DFT results

| Compound | Space group | Case | expt. | Functional | Remark | Result |
|---|---|---|---|---|---|---|
| orthorhombic tridymite (silica) | #20 | (110) face, d_slab = 4.4 Å | SiO2 (amorphous): ionisation energy = 9.4 eV | HSE06@PBE | - | IP 9.7 eV |
| zirconium tantalum sulfide ZrTaS4 | #10 | free-standing 2D crystal, 1-layer | - | PBE+D3(BJ) | - | cleavage energy 0.5 J/m² |
| ordered GeS0.5Se0.5 | #11 | free-standing 2D crystal, 1-layer | - | LAK | doubtful: it includes the strain energy of another functional's geometry | formation energy -0.1 eV atom⁻¹ |
| Ga6PNAs3Sb | #1 | point defect Si(As) (site 3 of 3), 1 out of 12 | - | DFT-PBE | - | a-axis lattice constant 3.919 Å; lattice parameter b 7.949 Å; unit-cell edge length c 8.818 Å; average distance from the dopant site to its 4 nearest neighbors 2.378 Å; relative change in volume per atom -0.333 % |
| ordered Ta0.5Nb0.5As0.5P0.5 | #7 | point defect Se(P), 12.5% Se doping | - | DFT-r2SCAN | - | calculated occupied-unoccupied gap 0.000 eV |
| HfSSe | #156 | free-standing 2D crystal, 2L | - | PBE+D3(BJ) | - | orientationally averaged effective hole mass (harmonic average) 0.209 m_e |
| chalcopyrite cadmium tin phosphide(110) | #122 | d_slab = 6.3 Å | - | optB88-vdW | - | IP 5.3 eV |
| barium platinum silicide BaPtSi3 | #107 | - | band gap = 0 eV (a metal, no gap) | WC | - | calculated E_gap 0.0 eV |
| Hf3S5Se | - | point defect As(S) (site 1 of 2) in a sheet, 20% As doping | - | DFT-r2SCAN | - | calculated largest gap near E_F 0.669 eV; calculated occupied-unoccupied gap 0.000 eV |
| L12 AlFe3 | - | point defect V(Al)⁰, supercell of 32 atoms | - | DFT-PBEsol | doubtful | net spin magnetisation per cell 55.06 μB |
| Y2ClF | R3m | (11-20) surface, 7.4 Å film | - | DFT (LDA) | doubtful: the gap is so narrow that the bands may be crossed or inverted | calculated E_g^dir 0.045 eV |
| CsCl-type iron rhodium(110) | - | d_slab = 12.8 Å | - | DFT-PBE | - | E_surf 1.9 J/m² |